GW (G₀W₀@PBE) gives cubic perovskite yttrium monoaluminate a calculated electronic band gap of 4.64 eV.
r2SCAN meta-GGA gives ordered Mg₀.₅Zn₀.₅Se in P3m1 (+2.4% equibiaxial strain in (0001), other strain components zero) a calculated electronic band gap of 1.89 eV.
DFT (PBEsol) predicts that HfZr3S8 in P1 (-2.4% uniaxial strain along [100], other dimensions held) has a calculated electronic band gap of 0.48 eV.
DFT (PBEsol) predicts that Sc₄GeAlC₂ in P6̄m2 (+1.5% axial strain in the [0001] direction) has a calculated electronic band gap of 0.00 eV.
GW (G₀W₀@PBE) predicts that K₂PdC₂ in P3̄m1 has a calculated electronic band gap of 2.07 eV. Experiment gives it an optical gap of 2.55 eV (at the absorption edge's inflection point, at an unstated temperature, by diffuse reflectance, on a powder).
DFT-LDA gives Mo₄S₄SeTe₃ in P3m1 (+1% (0001) biaxial strain) a calculated electronic band gap of 0.00 eV.
DFT (PBEsol) gives CuCoNi₂Al₄ in Pmmm (-2% axial strain in the [010] direction) a calculated electronic band gap of 0.00 eV.
DFT (PBE) predicts that ordered ZnS₀.₅Se₀.₅ in P3m1 has a calculated electronic band gap of 1.59 eV.
DFT (PBEsol) predicts that LiMg₁₄SbO₁₆ in P4/mmm (-0.75% (110) biaxial strain) has a calculated electronic band gap of 1.49 eV.
DFT (PBE) gives Ta₂Nb₂CuAgAl₁₀ in I4/mmm (+3% (001) biaxial strain) a calculated electronic band gap of 0.00 eV.
HSEsol gives a sheet of Sn2SSe3 a calculated electronic band gap of 1.46 eV.
vdW-DF-cx gives boron nitride in P6₃/mmc (-1% (0001) biaxial strain) a calculated electronic band gap of 3.49 eV. In the lab, unstrained BN (hexagonal, P63/mmc) shows a band gap of 6.5 eV (approximate value).